Calculated properties

compound	space group	case	functional	remark	result	experiment
SrLaH5	#123	-	r2SCAN meta-GGA	-	ρ 4.24 g/cc; atomisation energy per atom 3.13 eV atom⁻¹	-
Ag3TaS4	#215	-	r2SCAN meta-GGA	-	theoretical direct band gap 1.77 eV	-
DyPt2Ge2	#129	-	r2SCAN meta-GGA	-	ΔE_f -0.94 eV atom⁻¹	-
H3CO–Si–O–Si–Br dimers at +1.5% strain	-	-	DFT (PBE)	-	destabilisation due to strain and steric congestion 0.06 eV per dimer	-
Lu5Pt3	P63/mcm	-	r2SCAN meta-GGA	-	volume per atom 22.1 Å³/atom	-
CaTc3Co3P4	#187	-	r2SCAN meta-GGA	-	theoretical band gap E_g 0.00 eV	-
YAg3Cl6	R-3	ion: Ag, by: vacancy, directions: 1	r²SCAN+rVV10 (on a learned potential's structures, which DFT didn't relax again where its forces were small, with any size correction from that potential's own relaxations)	-	activation energy for silver vacancy hopping 0.23 eV	-
SrZrN2	#166	-	r²SCAN+rVV10	-	ΔE_f -1.64 eV atom⁻¹	-
Si: silicon with 3 Ag and 1 H added, structure ab4b3d	-	-	PBEsol	-	relative energy (starting structure = 0) -0.08 eV	-
TcPd9CAs	#25	-	r2SCAN meta-GGA	-	ρ 10.67 g/cc; atomisation energy per atom 4.51 eV atom⁻¹; density of states at the Fermi level 0.489 per eV per atom	-
cubic BaZrO3	#221	-	r2SCAN meta-GGA	-	theoretical band gap E_g 3.73 eV	band gap 4.93 eV (powder, diffuse reflectance)
Zr2Au	I4/mmm	-	r2SCAN meta-GGA	-	ΔE_f -0.45 eV atom⁻¹	-
beryllium-doped GaSb with a dopant concentration of 10^18.85 cm⁻³, grown at 550 °C and anion share 0.5	-	-	r²SCAN	in holes, at the solubility limit	log₁₀ of the upper limit on doping in cm⁻³ 20.25	-
Zr2Ru3Sb2	R3m	-	r2SCAN meta-GGA	-	ΔE_f -0.70 eV atom⁻¹	-
Ca4Bi2Se	#55	-	HSE06 hybrid DFT	-	theoretical direct band gap 1.00 eV	-
Cs2CuHS2(100) surface	#11	-	r²SCAN+rVV10	-	γ_surf 0.27 J m⁻²	-